Calculated properties

Calculations on BeS (beryllium sulphide) in P-3m1 (fixed BeSe cell) with optB86b-vdW yield a lowest optical-branch frequency at the BZ center (negative for an imaginary mode) of 159.9 cm-1. With MACE-MPA-0 (machine-learned potential), we obtain for CaZn<sub>2</sub>Ge<sub>2</sub> in C2/m (remark: doubtful) an E<sub>f</sub> of -0.34 eV/atom. With r2SCAN+rVV10, we obtain for TaMnIrNi in Pmmm an electronic DOS in a window of about ±0.2 eV centered on the Fermi energy of 0.503 states/eV per atom, an avg. Fermi velocity v<sub>F</sub> of 4.210 10⁵ m/s, a spin polarisation in the vicinity of the Fermi level of -72.35 % and a largest on-site spin moment of 3.125 Bohr magnetons. Calculations on Ni3Sn in I4/mmm with DFT-PBEsol yield an electronic DOS in a window of about ±0.2 eV centered on the Fermi energy of 0.641 states/eV per atom, an avg. Fermi velocity v<sub>F</sub> of 3.951 10⁵ m/s, an isotropically averaged Drude plasma energy of 5.083 eV, a bare in-plane plasma frequency ω<sub>p</sub>,ab of 4.332 eV, a free-carrier plasma energy in the c direction of 6.321 eV and a ρ<sub>0λ</sub> averaged over transport directions of 9.286 10⁻¹⁶ Ω m². With DFT-PBEsol, we obtain for MoSi2-type Au<sub>2</sub>Al ((001) biaxial strain, ε = -0.5%) a lowest optical-branch frequency at the BZ center (negative for an imaginary mode) of 91.57 cm-1. Calculations on Ca<sub>2</sub>Si<sub>3</sub>GeO<sub>10</sub> in P-1 with DFT-r2SCAN yield an ε<sub>s</sub> of 10.1. With r2SCAN+D3(BJ), we obtain for TiTeS<sub>2</sub> in Pmn2<sub>1</sub> an ω<sub>max</sub>(Γ) of the simulation cell of 374.9 cm-1 and a ΔH<sub>mix</sub> relative to TiS<sub>3</sub> (P21/m) and TiTe<sub>3</sub> (P21/m) of -12.51 meV per atom. Experiment gives Pt2Si (I4/mmm) a resistivity of 35.2 μΩ cm (film, 295 K, four-point probe). Calculations on alpha-diplatinum silicide (+2% strain along [001], no Poisson relaxation) with DFT-PBEsol yield a bulk resistivity at room temperature of 4.4 micro-ohm cm. With DFT-PBEsol, we obtain for InAuAs<sub>2</sub> in P2/m (remark: without LO-TO splitting) a highest-frequency Γ mode without LO–TO splitting of 219 cm-1. With DFT-PBEsol, we obtain for CsCaAt3 in P63/mmc an atomic volume of 47.5 Å^3/atom. With DFT-HSE06, we obtain for SnC2N2Se2 in P-1 a calculated E<sub>g</sub> (direct) of 2.929 eV. Calculations on Sr<sub>2</sub>ZnTe<sub>2</sub>F<sub>2</sub> in P-4m2 ((100) biaxial strain, ε = +2.4%) with DFT-r2SCAN yield an ε<sub>s</sub> of 12.9. Calculations on CdHg<sub>3</sub>ZnSe<sub>5</sub> in R3m with Stillinger-Weber (force field) yield a lowest optical-branch frequency at the BZ center (negative for an imaginary mode) of 27.39 cm-1. Calculations on AgNi<sub>2</sub>AlO<sub>4</sub> in I-42m ((110) biaxial strain, ε = +1.2%) with SevenNet-l3i5 (machine-learned potential) yield a strain energy of 1.072 meV per atom and a direction-averaged in-plane stress σ<sub>ip</sub> (positive for tension) of 1.182 GPa. With DFT-HSE06, we obtain for double perovskite NaLa<sub>2</sub>TaO<sub>6</sub> (sheared by +2.25% between the [010] and [100] axes) a calculated electronic band gap of 5.73 eV. Calculations on CsRbLi<sub>3</sub>Br<sub>5</sub> in Cm with evGW0@r2SCAN yield a calculated electronic band gap of 7.05 eV.